BeO (space group Pm-3n), neutral O vacancy, 48-atom cell by DFT-HSE06 => computed largest Eg near the Fermi energy 4.577 eV, computed energy separation between the highest filled and lowest empty states 4.577 eV [lab value: undoped BeO (wurtzite, P63mc): band gap 10.6 eV]
LiLa2AuO2Se2 (space group P-4m2), neutral Se-on-Au antisite, 32-atom cell by PBE0-1/3 (remark: doubtful: the cells may differ in a second way, such as a distortion that only some of them made, so their differences needn't come from the stated change) => computed largest Eg near the Fermi energy 2.199 eV, computed energy separation between the highest filled and lowest empty states 2.199 eV
monoclinic RuAsSe (space group P21, #4), Bi substituting for As (site 1 of 2), 1 in 12 by DD-r2SCANH => computed largest Eg near the Fermi energy 1.245 eV, computed energy separation between the highest filled and lowest empty states 1.245 eV
In5GaP3As3 (space group Pmm2), neutral In vacancy (site 4 of 5), 24-atom cell by DFT-HSE06 => computed largest Eg near the Fermi energy 0.614 eV, computed energy separation between the highest filled and lowest empty states 0.000 eV
orthorhombic BaTiO3 (barium titanate) (space group C2221, #20), Mo substituting for Ti (site 1 of 2), 1 in 6 by DFT-HSE06 (remark: doubtful: a hybrid seldom loses a moment, so this one has probably kept a false state from its start) => computed largest Eg near the Fermi energy 2.525 eV, computed energy separation between the highest filled and lowest empty states 0.000 eV, total spin moment ms of the cell 0.000 μ_B, maximum local spin moment 0.000 μ_B [lab value: undoped BaTiO3 (perovskite, P4mm): band gap 3.3 eV (approximate)]
trigonal YScCu2O4 (space group P-3m1, #164), Ni substituting for Cu, 1 in 8 by DFT-PBEsol => computed largest Eg near the Fermi energy 1.728 eV, computed energy separation between the highest filled and lowest empty states 0.000 eV
β-silver aluminate, Fe substituting for Al, 1 in 8 by DFT-HSE06 => computed largest Eg near the Fermi energy 2.318 eV, computed energy separation between the highest filled and lowest empty states 2.318 eV, total spin moment ms of the cell 5 μ_B, maximum local spin moment 4.127 μ_B [lab value: AgAlO2 (Pna21): optical gap 2.95 eV (at an unstated temperature, on a powder)]
rhombohedral RbLi2YCl6 (space group R-3, #148), neutral Li self-interstitial, 40-atom cell by WC => computed largest Eg near the Fermi energy 5.109 eV, computed energy separation between the highest filled and lowest empty states 0.000 eV
B4P2AsSb (space group P-4m2) by DFT-HSE06 => computed largest Eg near the Fermi energy 1.366 eV, computed energy separation between the highest filled and lowest empty states 1.366 eV
monoclinic LaGaSe2 (space group C2, #5) by DFT-HSE06 => computed largest Eg near the Fermi energy 0.507 eV, computed energy separation between the highest filled and lowest empty states 0.507 eV
HfGeO4 (space group P-421m) by DFT-PBEsol => computed largest Eg near the Fermi energy 2.490 eV, computed energy separation between the highest filled and lowest empty states 2.490 eV
orthorhombic SiO2 (silica) (space group Ama2, #40), N substituting for O (site 3 of 3), 1 in 24 by DFT-HSE06 => computed largest Eg near the Fermi energy 3.442 eV, computed energy separation between the highest filled and lowest empty states 3.011 eV, total spin moment ms of the cell 1 μ_B, maximum local spin moment 0.615 μ_B [lab value: undoped SiO2 (quartz, P3121): band gap 9.0 eV (approximate)]
orthorhombic magnesium germanium nitride (space group Pna21, #33) by DFT-HSE06 => computed largest Eg near the Fermi energy 4.178 eV, computed energy separation between the highest filled and lowest empty states 4.178 eV [lab value: MgGeN2 (Pna21): band gap 4.28 eV (film, optical transmittance)]
rhombohedral BeZn4S5 (space group R3m, #160), Au substituting for Zn (site 1 of 4), 1 in 12 by DFT-HSE06 (remark: doubtful: a missing or small moment may come from starting with too little spin, or none) => computed largest Eg near the Fermi energy 2.704 eV, computed energy separation between the highest filled and lowest empty states 0.000 eV
Cs2As3 (space group Fmmm) by mTASK => computed largest Eg near the Fermi energy 1.194 eV, computed energy separation between the highest filled and lowest empty states 1.194 eV
Ruddlesden–Popper Sr3Ti2O7, Rb substituting for Sr (12-fold site), 1 in 6 by DD-r2SCANH => computed largest Eg near the Fermi energy 3.003 eV, computed energy separation between the highest filled and lowest empty states 0.000 eV, total spin moment ms of the cell 1 μ_B, maximum local spin moment 0.269 μ_B [lab value: undoped Sr3Ti2O7 (I4/mmm): band gap 3.14 eV (powder, UV-visible diffuse reflectance)]
monoclinic Ga2SeTe2 (space group Cm, #8) by SOGGA => computed largest Eg near the Fermi energy 0.900 eV, computed energy separation between the highest filled and lowest empty states 0.900 eV [lab value: Ga2SeTe2 (defect zincblende, vacancies without long-range order, F-43m): band gap 1.27 eV (optical transmission and reflectance)]
hexagonal LaYO3 (lanthanum yttrium oxide) (space group P-6m2, #187) by MVS => computed largest Eg near the Fermi energy 2.462 eV, computed energy separation between the highest filled and lowest empty states 2.462 eV
monoclinic RbTl2InBr4 (space group P2/m, #10), neutral Tl-on-Br antisite (next to 1 In, 2 Rb and 3 Tl), 32-atom cell by RS-DDH (remark: doubtful) => computed largest Eg near the Fermi energy 1.382 eV, total spin moment ms of the cell 2 μ_B, maximum local spin moment 0.489 μ_B
Sn2PtS5Se, nanosheet by HSE12 => computed largest Eg near the Fermi energy 2.812 eV, computed energy separation between the highest filled and lowest empty states 2.812 eV
wolframite-type scandium tantalate, Ir substituting for Ta, 25% Ir by DFT-HSE06 => computed largest Eg near the Fermi energy 2.074 eV, computed energy separation between the highest filled and lowest empty states 1.403 eV, total spin moment ms of the cell 2 μ_B
monoclinic NaFeSe2O8 (space group C2/m, #12), H substituting for O (site 3 of 3), 1 in 24 by DSH (remark: doubtful) => computed largest Eg near the Fermi energy 2.779 eV
trigonal LaNiO6At (space group P312, #149), neutral O self-interstitial, 27-atom cell by LDA+U (remark: doubtful: the moment doesn't fit the electron count, so bands are partly filled on this k-mesh) => computed largest Eg near the Fermi energy 0.427 eV, computed energy separation between the highest filled and lowest empty states 0.000 eV
triclinic ordered Sn0.125Ge0.3125Si0.5625 (space group P1, #1) by SCAN+rVV10 => computed largest Eg near the Fermi energy 0.369 eV, computed energy separation between the highest filled and lowest empty states 0.369 eV